First-principles data

* 3C-carborundum, +2% [001] uniaxial strain: r2SCAN calculated band gap 1.6 eV; vs experiment: unstrained SiC (3C, F-43m): band gap = 2.39 eV
* WPtS4 (C2/m), P = 3 GPa: HSE03 calculated smallest direct gap 0.747 eV
* HfN (P-6m2), at 5 GPa: r2SCAN (remark: doubtful) mean Fermi velocity 3.525 10⁵ m/s
* Cd2SeTe (P-4m2): PBEsol energy relative to the R3m order -4.087 meV/atom
* spinel cadmium aluminum oxide: r2SCAN mean electron mass 0.33 m_e
* Co4HfAl3 (Im-3m): PET-OMat-S (machine-learned potential) lowest optical phonon at the zone centre (negative if imaginary) 137.3 cm⁻¹
* rock-salt germanium(II) selenide: PBEsol volume 21 Å³/atom; vs experiment: GeSe (Pnma): volume = 22.91 Å³/atom (diffraction)
* InAlO3 (R3c), -2% biaxial strain in the (0001) plane: PBEsol volume 10 Å³/atom